Computed values

CdZnMnTe3 (space group Imm2) | HSE06 | calculated band gap 2.23 eV
perovskite SrBiO3 | PET-MAD corrected by r2SCAN, by classical dynamics | average linear CTE (300–1200 K, MD with a DFT-corrected MLIP) 15.0 ppm/K
MgRh2Sn(221) (space group Fm-3m) | r²SCAN | vacuum work function 4.16 eV
Ta2Co (space group I4/mcm) | r²SCAN | average volume per atom 15.3 A^3/atom; vs lab value: volume 15.49 Å³/atom (diffraction)
rhombohedral perovskite BiAlO3, gap: HSE06, wavelength: 589, thickness: 500 | r2SCAN with spin-orbit coupling, by independent particles and with the shift to HSE06's gap | polarization anisotropy of the absorption onset with spin-orbit coupling 0.00 eV | α_SOC(589 nm) 0 per μm | maximum theoretical photovoltaic efficiency of a 500 nm thick absorber layer including spin-orbit coupling 0.8 % | ε∞ (IPA+SOC) 5.64 | Abbe number including spin–orbit coupling 16.8
RbSbO2(110) (space group C2/c) | r²SCAN | surface formation energy 0.24 J m⁻²
Th3Si4 (space group Immm) | derived from the RPA on the volume (on r2SCAN's orbitals) | thorium density in the compound from the random-phase approximation 7.37 g/cm3
brownmillerite-type Sr2In2O5 | r²SCAN | crystal density 5.73 g/cm3 | decomposition energy (negative if stable) 46 meV atom⁻¹ | cohesive energy of the solid 4.85 eV atom⁻¹
PrTiGe (space group P4/nmm) | LDA | crystal density 6.81 g/cm3 | decomposition energy (negative if stable) 21 meV atom⁻¹ | electronic density of states at the Fermi level N(EF) 1.41 per eV per atom
MnIr3 (space group Pm-3m) | r²SCAN | maximum magnetic moment on an individual atom 3.41 μ_B | saturation magnetisation μ_0M_s 0.00 T | abs((N_↑ − N_↓)/(N_↑ + N_↓)) at EF 0.00 % | lowest energy among non-FM spin configurations, referenced to FM -40 meV per magnetic atom
TaVC (space group P3m1) | PBEsol | average volume per atom 12.2 A^3/atom
La12Ni6Pb(411) (space group Im-3), treated as non-magnetic | r²SCAN | surface formation energy 0.91 J m⁻²
Tb3CuSnS7 (space group P63), (0001) surface | r²SCAN (remark: may be polar) | surface formation energy 0.78 J m⁻²
Ti3Mo2Si3 (space group Amm2) | r²SCAN | crystal density 5.91 g/cm3 | decomposition energy (negative if stable) 93 meV atom⁻¹ | cohesive energy of the solid 5.54 eV atom⁻¹ | electronic density of states at the Fermi level N(EF) 0.59 per eV per atom
Th4Ge3Se (space group I4/mmm) | r²SCAN | magnetic moment 0.00 μ_B/atom
NiGa2 (space group I4/mmm) | r2SCAN+rVV10 | magnetic moment 0.00 μ_B/atom